a (11-20)-oriented TaWMoP₃ surface (P3m1, No. 156) (4.8 Å film) was studied in r2SCAN, where its near-Fermi-level density of states (DOS, window half-width ≈ 0.2 eV) equals 0.427 states/eV per atom. ordered Mg₀.₂₅Zn₀.₇₅F₂ (Immm, No. 71) was studied in PBEsol, where its G_Hill equals 38.79 GPa, its Young's modulus (Voigt–Reuss–Hill average) equals 104.1 GPa, its ω_max(Γ) of the simulation cell equals 509.5 cm-1, its ΔE_mix vs. P42/mnm MgF₂ and P42/mnm ZnF₂ equals 1.447 meV/atom, its Poisson's ratio νH in the Hill approximation equals 0.341 and its longitudinal wave velocity of the polycrystalline aggregate equals 5.988 km s⁻¹. Within PBE+D4, a (111)-oriented fluorite-type SrCl₂ surface (12.0 Å film) is found to have an ionization potential of 7.2 eV. HfZrTi2NbN5 (Imm2) was studied in MACE-MPA-0 (machine-learned potential), where its vt (polycrystal) equals 3.854 km s⁻¹ and its Debye temperature from elastic constants equals 577.9 K. Within PBE, a neutral Cu monovacancy in C15 MgCu₂ (24-atom cell) is found to have an average outward displacement of the defect's nearest neighbors of -0.052 angstrom and a largest host-atom relaxation distance of 0.053 angstrom. Experimentally, MgZn2O3 (alloy, P63mc) has a band gap of 3.99 eV (film, optical transmission). Within PBEsol, the (010) surface of MgZn2O3 (Imm2) (19.4 Å film) is found to have a theoretical bandgap of 1.5 eV. A neutral Ti-on-Al antisite defect in TiRuIrAl (P4mm, No. 99) (32-atom cell, from the pure elements) was studied in PBEsol, where its defect formation energy equals 0.5 eV. MgCdSn₂O₆ (R3, No. 146) was studied in SevenNet-0+D3(BJ) (machine-learned potential), where its average volume per atom equals 12 Å^3/atom.